DFT results

PBEsol gives Pb2GeSe3 (P3m1) a volume of 26 A^3/atom. PET-OMAD-S (machine-learned potential) predicts that Ag5CuIn2 (Pmm2) (uniaxially strained by +2% along [010]) has a strain energy E_s of 0.868 meV atom⁻¹ and an applied uniaxial stress (σ > 0 for tension) of 0.845 GPa. PBEsol predicts that SrPb (Cmcm) has a volume of 35 A^3/atom. Measurements on SrPb (Cmcm) find a volume of 35.66 Å³/atom (diffraction). PBEsol gives Rb3TiF6 (I4/mmm) a density of 3.478 g/cm3, a nearest-neighbor distance averaged over all atoms of 2.185 Å, a unit-cell parameter a of 6.514 Å, a c of 9.413 Å and a mean Ti-site bond distance (CN = 6) of 1.977 Å. PBE predicts that Fe3CoPt4Ni4 (Pmm2) (uniaxially strained by +2% along [100]) has a longest Fe bond length in the first coordination shell of 2.736 Å and an average strain perpendicular to the loading direction of -0.706 %. HSE06 predicts that NaCl-type BaS (1 GPa) has a calculated band gap of 3.1 eV. Measurements on BaS (Fm-3m) at ambient pressure find a band gap of 3.81 eV (an indirect gap, at an unstated temperature). PBEsol predicts that Ga2S2Te (I4_1md) (biaxial ε_∥ = +1.6%, (001) plane) (remark: doubtful) has a hole effective mass m_h* harmonically averaged over directions of 0.520 m_0. HSE06@PBE predicts that YAlO3 (R32) (uniaxially strained by -2% along [0001]) has a calculated band gap of 5.9 eV. r2SCAN gives Sn2N2S (P63/mmc) (remark: doubtful: the gap is so narrow that the bands may be crossed or inverted) a calculated smallest valence-to-conduction band gap at the same k-point of 0.090 eV. PBE gives V2Se3Te (P3m1) a net magnetic moment μ of 0.2 μB per atom. PBEsol predicts that WMo3S3Se5 (P3m1) (-3.6% biaxial strain in the (0001) plane) (remark: doubtful: the gap is so narrow that the bands may be inverted) has a hole effective mass m_h* harmonically averaged over directions of 1.603 m_0. LDA gives an isolated sheet of YH an electron work function of 4.2 eV. PBEsol predicts that CaSnPbCl6 (P312) (+2.4% biaxial strain in the (0001) plane, other dimensions held) has a CBM effective mass of 0.66 m_0. PBEsol predicts that Fe7Co5Ni2 (P2/m) (+1% uniaxial strain along [001]) has a N(E) within ~0.4 eV of E_F of 0.889 states/eV per atom, a spin polarization near the Fermi level of -63.66 %, a max. atomic spin moment m_s of 2.684 μB, a strain energy E_s of 0.245 meV atom⁻¹ and an applied uniaxial stress (σ > 0 for tension) of 0.815 GPa. r2SCAN predicts that tetragonal TiH2 has a unit-cell parameter a of 3.200 Å, a c of 4.174 Å, a density of 3.877 g/cm3, a nearest-neighbor distance averaged over all atoms of 1.910 Å, a smallest first-neighbour distance of titanium of 1.910 Å and a longest Ti bond length in the first coordination shell of 1.910 Å. When it is measured, a = 4.44 Å (ε, face-centred tetragonal, face-centred tetragonal cell, cathodically formed hydride layer) and the density is 3.9 g/cm³ (tetragonal). AM05 gives Ni2SiO4 (Fd-3m) (-2.4% biaxial strain in the (111) plane) a max. atomic spin moment m_s of 1.560 μB. In the lab, unstrained Ni2SiO4 (Pnma) shows an ordered moment of 2.03 μB (for Ni, 2 K, neutron powder diffraction). PET-OMat-S (machine-learned potential) predicts that Sr2SbNbTe6 (P-3m1) has a volume of 37 A^3/atom. PBE+D3(BJ) predicts that Mo4S3Se4Te (Cm) (uniaxially strained by +0.8% along [010]) has a volume of 19 A^3/atom. PBEsol predicts that ZrMnSi (Pnma) (spin polarisation off) has a volume of 15 A^3/atom. PET-MAD-S 1.6 (machine-learned potential) gives TaV3Si3Ge (Pmm2) an enthalpy of formation of -0.2 eV atom⁻¹. r2SCAN predicts that AuAg2Cu2In7 (P2) (2 GPa) has a volume of 20 A^3/atom. rev-vdW-DF2 gives CdGe2Cl6 (P-3m1) a volume of 25 A^3/atom. revPBE predicts that CaNiOS (Pmmm) has a net magnetic moment μ of 0.2 μB per atom. BLYP+U predicts that Ca2TiSnO6 (P4/mmm) (remark: doubtful) has a CBM effective mass of 0.78 m_0.